{"compound": "trigonal Hf1 Nb1 S4", "space_group": "P3̄m1", "system": "niobium-site tantalum, 1-in-4 replacement", "method": "PBE+D3(BJ)", "electronic DOS in a window of about ±0.4 eV centered on the Fermi energy [states/eV per atom]": 0.339}
{"compound": "monoclinic Ca1 Hf1 Rb2 Se4 (010)", "space_group": "C2/m", "system": "10.1 Å thick", "method": "LDA", "remark": "doubtful: it includes the strain energy of another functional's geometry", "surface energy σ [J m-2]": 0.59}
{"compound": "ScGa3O6", "space_group": "R3", "method": "PBE", "shear modulus (VRH average) [GPa]": 78.23, "Young's modulus E in the Hill approximation [GPa]": 205.8, "C11 [GPa]": 323.6, "C12 [GPa]": 155.7, "C13 [GPa]": 110.2, "C33 [GPa]": 284.3}
{"compound": "monoclinic ordered InP₀.₄As₀.₂Sb₀.₄ (010)", "space_group": "Cm", "system": "8.7 Å thick", "method": "HSE03", "theoretical band-gap energy [eV]": 1.43}
{"compound": "TaNb7N8", "space_group": "Pmm2", "system": "V substituting for Nb (site 5 of 7), 14.3% V", "method": "r2SCAN", "electronic DOS in a window of about ±0.4 eV centered on the Fermi energy [states/eV per atom]": 0.200}
{"compound": "tetragonal Cu1 O1 (101)", "space_group": "P4₂/mmc", "system": "7.6 Å thick", "method": "LDA", "electronic DOS in a window of about ±0.2 eV centered on the Fermi energy [states/eV per atom]": 0.711}
{"compound": "NiWO4", "space_group": "P2/c", "system": "(001) surface, 4.9 Å film", "method": "PET-OMat-S (machine-learned potential)", "surface energy σ [J m-2]": 1.18}
{"compound": "BiAs7", "space_group": "R3m", "method": "r2SCAN+D3(BJ)", "remark": "doubtful: it relaxed to a cell whose proportions differ from the given one's by over 8%", "average volume per atom [Å³ per atom]": 24.4}
{"compound": "full-Heusler MnNi₂Sb (110)", "system": "4.2 Å thick", "method": "PBEsol", "electronic DOS in a window of about ±0.2 eV centered on the Fermi energy [states/eV per atom]": 0.752, "spin polarisation in the vicinity of the Fermi level [%]": -19.62, "highest spin magnetic moment among all atomic sites [Bohr magnetons]": 3.683}
{"compound": "GaAl3O6", "space_group": "R-3", "system": "Cd substituting for Ga, 1 in 4", "method": "PBE", "unit-cell parameter a [Å]": 4.981, "c-axis lattice parameter [Å]": 13.78, "avg. dopant–NN distance (6 neighbors) [Å]": 2.197, "volume change per atom [%]": 2.781}
{"compound": "SnSi4Ge5", "space_group": "Cm", "method": "PET-OMAD-S (machine-learned potential)", "formation enthalpy [eV atom⁻¹]": 0.04}
{"compound": "hexagonal Fe1 Ni2 Pt1", "space_group": "P6̄m2", "method": "SevenNet-l3i5 (machine-learned potential)", "formation enthalpy [eV atom⁻¹]": 0.03}
{"compound": "rutile MgF₂ (101)", "system": "10.3 Å thick", "method": "r2SCAN", "average nearest-neighbor distance ⟨dNN⟩ [Å]": 1.943, "extent of the slab's atomic coordinates along the surface normal [Å]": 9.059, "minimum distance between any two atoms [Å]": 1.890}
{"compound": "monoclinic Rh1 Ru2", "space_group": "C2/c", "method": "PET-MAD-S 1.6 (machine-learned potential)", "average volume per atom [Å³ per atom]": 13.6}
{"compound": "Rh", "system": "film with its surfaces parallel to the (111) planes, approx. thickness 9 Å, Pt instead of the outermost Rh", "method": "SCAN", "WF [eV]": 5.60}
{"compound": "trigonal S1 Se1 Sn1", "space_group": "P3m1", "system": "tin-site bismuth (next to 6 S), 1-in-8 replacement", "method": "HSE06", "remark": "doubtful: the moment doesn't fit the electron count, so bands are partly filled on this k-mesh", "theoretical largest energy gap near the Fermi level [eV]": 0.601, "theoretical HOMO-LUMO energy gap ΔEHL [eV]": 0.000, "net μ_spin per cell [Bohr magnetons]": 0.500, "highest spin magnetic moment among all atomic sites [Bohr magnetons]": 0.053, "expt.": "S1 Se1 Sn1 (alloy, P-3m1): band gap 1.59 eV (nanostructure, diffuse reflectance)"}